DFT (PBEsol) run on Ti₄BC in Imma finished: V/N = 13.6 Å³/atom
LAK run on MgAg2Sn in P4/mmm finished: V/N = 21.0 Å³/atom
r2SCAN meta-GGA run on V₂ReAl in P4₂/mmc finished: V/N = 13.8 Å³/atom
PET-OMat-S (machine-learned potential) run on Ca₃CdZn₂N₂As₂ in Pm finished: V/N = 19.2 Å³/atom
HSE06 hybrid DFT run on wurtzite GaP in P63mc finished: V/N = 20.3 Å³/atom [measured: GaP (F-43m): volume = 20.24 Å³/atom (diffraction)]
r2SCAN meta-GGA run on Ta₂NbW₅ in Amm2 finished: V/N = 16.5 Å³/atom
r2SCAN meta-GGA run on ordered Ba₀.₂Ca₀.₈Te₀.₆Se₀.₄ in Cm, -1.2% (010) biaxial strain finished: V/N = 31.5 Å³/atom
DFT (PBEsol) run on NiRhF6 in R-3 finished: V/N = 11.7 Å³/atom
HSE06 hybrid DFT run on Cs₂RbAsF₆ in Fm3̄m finished: V/N = 21.4 Å³/atom
DFT (PBEsol) run on MgHg₂Zn₃Te₆ in Pmm2, at 3 GPa finished: V/N = 29.1 Å³/atom
r2SCAN meta-GGA run on In₄B₂N₄AsP in Cm finished: V/N = 14.6 Å³/atom
SevenNet-0 (machine-learned potential) run on Sc₄Ag₂AuAl in R3̄m finished: V/N = 19.9 Å³/atom
r2SCAN+D3(BJ) run on C₆H₉N₃S₂ in P2₁, -1.2% (001) biaxial strain finished: V/N = 11.3 Å³/atom
r2SCAN meta-GGA run on CdBeTiSe₄ in I4̄ finished: V/N = 25.5 Å³/atom
r2SCAN meta-GGA run on brownmillerite Sr2In2O5 in Ima2, +1.6% biaxial strain in the (100) plane finished: V/N = 15.9 Å³/atom [measured: unstrained Sr2In2O5 (Ima2): volume = 15.46 Å³/atom (diffraction)]
DFT (PBEsol) run on Ga₃PAsSb in P3m1 finished: V/N = 23.7 Å³/atom
HSE06 hybrid DFT run on RbYIn₂Br₆ in R3 finished: V/N = 41.0 Å³/atom
DFT (PBEsol) run on Cu4SiGeS6 in P1 finished: V/N = 17.5 Å³/atom
DFT (PBEsol) run on CrWO₃ in R3̄c finished: V/N = 11.0 Å³/atom
MACE-MPA-0 (machine-learned potential) run on paramontroseite VO₂ (remark: doubtful: it relaxed to a cell whose proportions differ from the given one's by over 8%) finished: V/N = 11.4 Å³/atom [measured: volume = 11.21 Å³/atom (diffraction)]
DFT (PBEsol) run on hexagonal La₂O₃ in P3̄m1 finished: V/N = 15.9 Å³/atom [measured: La2O3 (Ia-3): volume = 18.62 Å³/atom (diffraction)]
GFN1-xTB (tight binding) run on Ge₂Si₃C₂ in R3m finished: V/N = 16.4 Å³/atom
r2SCAN meta-GGA run on InGa6As6Sb in R3m, at 6 GPa finished: V/N = 22.6 Å³/atom
PET-OMat-S (machine-learned potential) run on ZrNi3Si2 in C2/m finished: V/N = 13.2 Å³/atom
DFT (PBEsol) run on Mg₂ScNbO₆ in Fm3̄m finished: V/N = 12.4 Å³/atom
r2SCAN meta-GGA run on Pb₅Se₅S in C2/m finished: V/N = 29.5 Å³/atom
MACE-MPA-0 (machine-learned potential) run on ordered Ag₂Si₀.₅Ge₀.₅S₃ in P1, under uniaxial strain of +1% in the [100] direction finished: V/N = 22.4 Å³/atom
DFT (PBEsol) run on Cs₂NaVClF₅ in I4mm, ferromagnetic (110) planes stacked antiferromagnetically finished: V/N = 18.8 Å³/atom
DFT (PBEsol) run on Cu₂SnP₂ in I4̄2d finished: V/N = 17.9 Å³/atom
DFT (PBEsol) run on Ba₂Pd₃Bi₃ in Immm finished: V/N = 27.8 Å³/atom
DFT (PBEsol) run on Rb₂NbBr₆ in Fm3̄m finished: V/N = 31.6 Å³/atom
r2SCAN+D3(BJ) run on ordered ScTeCl₀.₅Br₀.₅ in Cm finished: V/N = 33.6 Å³/atom